Calculated properties

RbCu4Cl5 (I-4)
functional: HSE
calculated direct band gap: 2.73 eV
theoretical density: 3.65 g/cm^3
energy relative to the most stable decomposition products: 35 meV/atom

double perovskite Cs2AgInF6
functional: PBE0
calculated direct band gap: 5.05 eV
theoretical density: 5.23 g/cm^3
energy relative to the most stable decomposition products: -29 meV/atom

tetragonal RbCd4As3 (P4/mmm, no. 123)
functional: HSE
calculated direct band gap: 0.62 eV

Y2BrCl5 (Cm)
functional: r2SCAN+rVV10
calculated direct band gap: 4.85 eV

marcasite LiO2 (Pnnm, no. 58)
functional: HSE
calculated direct band gap: 2.39 eV

trigonal BaHgO2 (P-31m, no. 162)
functional: HSEsol
calculated direct band gap: 3.29 eV
theoretical density: 7.40 g/cm^3
energy relative to the most stable decomposition products: 70 meV/atom

tetragonal RbRu2O5F (I41md, no. 109)
functional: HSE
calculated direct band gap: 1.50 eV
theoretical density: 4.92 g/cm^3

tetragonal Cs2MgSnTe4 (I-42m, no. 121)
functional: r2SCAN+rVV10
calculated direct band gap: 1.71 eV

triclinic Bi2HfTeO7 (P1, no. 1)
functional: HSE
calculated direct band gap: 3.76 eV

rhombohedral CaNiF6 (R-3, no. 148)
functional: r²SCAN
calculated direct band gap: 2.40 eV

CuAu-ordered CuGaS2 (P-4m2, no. 115)
functional: HSE
calculated direct band gap: 1.74 eV
experiment: CuGaS2 (I-42d): band gap = 2.53 eV (with an exciton binding energy of 29 meV added, extrapolated to 0 K, by photoluminescence, on a single crystal)

Cs6PdPt2 (P-62m)
functional: GGA-PBE
calculated direct band gap: 1.19 eV